Calculated properties

SiGe9 [No. 119], [110] axis strained uniaxially by -1.6% | HSE | lowest Γ-point phonon frequency excluding acoustic modes (imaginary reported as negative) 67.04 1/cm
HfMnRuRh intermetallic [No. 216] | r²SCAN | lowest Γ-point phonon frequency excluding acoustic modes (imaginary reported as negative) 156.3 1/cm
Rb2TiBr6 [I4/m] | PET-OMat-S (machine-learned potential) | formation enthalpy -1.63 eV/atom [lab value: Rb2TiBr6 (Fm-3m): formation enthalpy -1505 kJ/mol (powder, 298.15 K, National Bureau of Standards evaluation of solution calorimetry)]
Hf2ZrGa3 intermetallic [No. 65] | HISS (remark: without LO-TO splitting) | highest Γ-point phonon frequency 228 1/cm